First-principles data

PBE run on ordered In0.5Ga1.5O3 (Cm), +1% equibiaxial strain in (001) finished: longest Ga bond length in the first coordination shell = 2.159 angstrom, strain along the (001) plane normal = -0.598 %
PBE+rVV10L run on FeMn3Zn4 (P4/mmm), +2% biaxial strain in the (001) plane finished: calculated VBM–CBM gap = 0.00 eV
PBEsol run on TiFe3O6 (R3) finished: a-axis lattice constant = 4.919 angstrom, c = 13.84 angstrom, crystal density = 5.351 g/cc, average distance from each atom to its closest neighbor = 1.921 angstrom
PW91 run on Hf4WSi5 (R-3m), pressure: 6 GPa finished: density of electronic states g(E) within roughly 0.2 eV on either side of the Fermi level = 0.295 states/eV per atom
PBEsol run on Cu2CoSnS4 (Fmm2), under uniaxial strain of +2% in the [010] direction finished: longest Co bond length in the first coordination shell = 2.213 angstrom, ⟨ε_⊥⟩ = -0.696 %
Stillinger-Weber (force field) run on ordered CdS0.25Se0.25Te0.5 (P3m1), P3m1 ordered phase, 30% dissimilar pairs finished: stiffness matrix element C44 = 23.81 GPa, highest zone-center phonon frequency of the computed cell = 342.4 cm-1, energy difference ΔE with respect to the P3m1 arrangement having 20% dissimilar-atom pairs = -0.019 meV per atom, Poisson's ratio (Hill) = 0.277, v_L (polycrystal) = 3.803 km s⁻¹, transverse elastic wave velocity in the polycrystal = 2.111 km s⁻¹
GFN1-xTB (tight binding) run on CSi11 (R3) finished: G_VRH = 50.55 GPa, Young's modulus (Voigt–Reuss–Hill average) = 128.8 GPa, stiffness matrix element C11 = 170.2 GPa, stiffness matrix element C12 = 61.48 GPa, stiffness matrix element C13 = 49.55 GPa
PBE run on RuPtCu2Al8 (C2) finished: density of electronic states g(E) within roughly 0.4 eV on either side of the Fermi level = 0.453 states/eV per atom
PET-OMat-S+D3(BJ) (machine-learned potential) run on ZnSnN2 (P-4m2) finished: V/N = 13.6 Å³ per atom
PBE+D3(BJ) run on Bi2Se3 (Pnma), -1.5% biaxial strain in the (010) plane finished: V/N = 26.9 Å³ per atom [expt.: unstrained Bi2Se3 (Pnma): volume 28.11 Å³/atom (diffraction)]
MACE-MPA-0+D3(BJ) (machine-learned potential) run on ordered W0.5Mo0.5Te2 (P-6m2) finished: compression modulus = 47 GPa
PBEsol run on ordered Hg0.5Zn0.5S (R3m) finished: calculated VBM–CBM gap = 0.35 eV
PBEsol run on GeSb2SeTe3, two-dimensional (2D) nanosheet (remark: doubtful) finished: electron affinity = 4.81 eV
LDA run on Os3Ga (Fm-3m) (remark: doubtful: it includes the strain energy of another functional's geometry) finished: formation energy per atom = 0.49 eV/atom
revPBE run on ordered LiTa0.5Nb0.5O3 (R-3), under uniaxial strain of +0.5% in the [11-20] direction (remark: doubtful) finished: conduction-band effective mass = 0.62 mₑ
HSE03 run on MgMn2Se4 (Fd-3m), magnetic ordering: ferromagnetic finished: maximum local spin moment = 2.233 Bohr magnetons